First-principles data

Within r2SCAN+rVV10, RuAgRbBr$_{6}$ [C2] is found to have a hole effective mass along the a axis of 1.7 m₀ and a hole effective mass along [001] of 40 m₀.
Al$_{2}$Ag$_{3}$La [Cmcm] was studied in r²SCAN, where its ρλ figure of merit along the worst transport axis equals 24.4 ×10⁻¹⁶ Ω m².
Within r2SCAN shifted to the HSE06 gap, Ga$_{3}$PSe$_{3}$ [Pmn2$_{1}$] is found to have a calculated absorption threshold measured from the band-gap energy of 0.45 eV, an E$_{onset}$ (direct absorption, α = 10/μm) of 3.33 eV, an absorption coefficient at 589 nm from direct transitions of 0.97 per μm and an ideal solar cell efficiency for a 0.5 μm thick absorber with direct absorption only of 17.6 %.
MnV5(PO4)6 [P1] was studied in r2SCAN+U, where its bulk modulus B$_{0}$ equals 130 GPa.
Heusler AlCrFe$_{2}$ was studied in r²SCAN, where its d ln μ/d ln V of the magnetic moment μ equals 2.50 and its K equals 124 GPa.
Ga$_{2}$Zr$_{5}$Si$_{2}$ [Cmce] was studied in r²SCAN, where its avg. Bader vol. (Zr) equals 15.9 Å3, its avg. Bader vol. (Ga) equals 25.1 Å3 and its avg. Bader vol. (Si) equals 22.1 Å3.
Within r²SCAN, V$_{3}$Zr$_{2}$Si$_{4}$ [P2$_{1}$/c] is found to have a real relative permittivity (n² − k²) at 633 nm of 2.2 and an imaginary part of the dielectric constant at a wavelength of 633 nm of 19.
Within r²SCAN, LaSe$_{2}$F [P$\bar{1}$] is found to have a number of 2p electrons per fluorine atom in filled states of 5.4 and an occupied F 2p band centre relative to the VBM of -5.70 eV.
Within r2SCAN shifted to the HSE06 gap, BePuO4(OH) [C2/c] is found to have an E$_{onset}$ (direct absorption, α = 1/μm) of 3.02 eV, a calculated absorption threshold measured from the band-gap energy of 0.08 eV, an E$_{onset}$ (direct absorption, α = 10/μm) of 3.28 eV, an absorption coefficient at 589 nm from direct transitions of 0.00 per μm and an ideal solar cell efficiency for a 0.5 μm thick absorber with direct absorption only of 4.2 %.
Within r²SCAN, InHf$_{3}$CN [P$\bar{3}$m1] is found to have an EFG tensor eigenvalue V$_{zz}$ for N of -0.66 ×10²¹ V/m², a η$_{Q}$(N) of 0.00, a N quadrupolar coupling constant C$_{Q}$ (absolute value) of 0.324 MHz and a maximum nitrogen nuclear quadrupole resonance (NQR) frequency of 0.243 MHz.
ThCr2Si2-type Ni$_{2}$KSe$_{2}$ [I4/mmm] was studied in r²SCAN (remark: metallic, and in good metals electrons carry most of the heat), where its ratio of bulk to shear moduli (K/G) equals 1.74, its v$_{l}$ equals 3.88 km s⁻¹, its sound velocity v$_{T}$ (shear mode) equals 2.21 km s⁻¹, its Debye velocity equals 2.46 km s⁻¹, its Debye temperature T$_{D}$ equals 269 K and its minimum lattice thermal conductivity equals 0.62 W m⁻¹ K⁻¹. When it is measured, the Debye temperature is 211 K (ThCr2Si2-type tetragonal, powder, calorimetric, specific heat).
Within r²SCAN, RuMg$_{2}$O$_{4}$ [P4$_{1}$22] is found to have a largest local spin moment inside an integration sphere of 1.22 Bohr magnetons and a ΔE (lowest non-altermagnetic order minus lowest altermagnetic order) of -123 meV per magnetic atom.
Within r²SCAN, AlNaSi [P4/nmm] is found to have an average Bader charge of Na of 0.82 e, an average Bader charge of Al of 1.77 e and an average Bader charge of Si of -2.59 e.
Within r²SCAN, Pt$_{2}$Pd$_{5}$Ni [I4/mmm] is found to have an enthalpy of formation of 0.0 eV per atom.
La3AuGa3Ge2 [P-62m] was studied in r²SCAN, where its imaginary dielectric function ε$_{2}$ (interband only) at 3 eV equals 19 and its imaginary dielectric function ε$_{2}$ (interband only) at 5 eV equals 6.5.
Within r²SCAN, Rh$_{2}$Y$_{7}$Te$_{2}$ [Imm2] is found to have a shortest Y–Rh bond length of 2.85 angstrom and a shortest Y–Te bond length of 3.14 angstrom.
Within r²SCAN, Au$_{5}$AgMg$_{4}$ [P4/mmm] is found to have an imaginary dielectric function ε$_{2}$ (interband only) at 3 eV of 3.0 and an imaginary dielectric function ε$_{2}$ (interband only) at 5 eV of 3.0.
Within r2SCAN+rVV10, Ga$_{2}$HgSrCl$_{8}$ [R$\bar{3}$] is found to have an EFG tensor eigenvalue V$_{zz}$ for Sr of 0.00 ×10²¹ V/m², an EFG tensor eigenvalue V$_{zz}$ for Ga of -6.21 ×10²¹ V/m², a η$_{Q}$(Ga) of 0.00, a Ga quadrupolar coupling constant C$_{Q}$ (absolute value) of 25.7 MHz and a maximum gallium nuclear quadrupole resonance (NQR) frequency of 12.8 MHz.
Within r²SCAN, Am$_{6}$NpO$_{12}$ [R$\bar{3}$] is found to have a calculated E$_{gap}$ of 0.1 eV.
Within r²SCAN, Sr2PdGe2 [C2/m] is found to have a number of 4d electrons per palladium atom in filled states of 9.5, an occupied Pd 4d band centre relative to E$_{F}$ of -2.97 eV, a number of 4s electrons per germanium atom in filled states of 1.6, an occupied Ge 4s band centre relative to E$_{F}$ of -8.19 eV, a number of 4p electrons per germanium atom in filled states of 3.4 and an occupied Ge 4p band centre relative to E$_{F}$ of -2.01 eV.
Within r²SCAN, Pd$_{4}$SrAs$_{2}$ [Cmmm] is found to have an imaginary dielectric function ε$_{2}$ (interband only) at 3 eV of 11 and an imaginary dielectric function ε$_{2}$ (interband only) at 5 eV of 4.8.
Re$_{4}$YB$_{4}$ [P4$_{2}$/nmc] was studied in r²SCAN, where its reflectivity at 450 nm equals 51 %, its reflectivity at 550 nm equals 56 %, its reflectivity at 633 nm equals 57 % and its reflectivity at 650 nm equals 56 %.
Within r2SCAN+rVV10, C11H9N3 [P-1] is found to have an electron DOS effective mass of 7.5 m₀, a conduction-band effective DOS at 300 K of 5.1e+20 cm⁻³, an energy separation between the two lowest conduction bands of 0.08 eV, a hole effective mass of 19 m₀, a valence band DOS mass of 11 m₀ and a valence-band effective DOS at 300 K of 9.7e+20 cm⁻³.
Within HSE, K2ZrOsO6 [Fm-3m] is found to have a largest unsigned sphere-projected magnetic moment among osmium sites of 0.86 Bohr magnetons.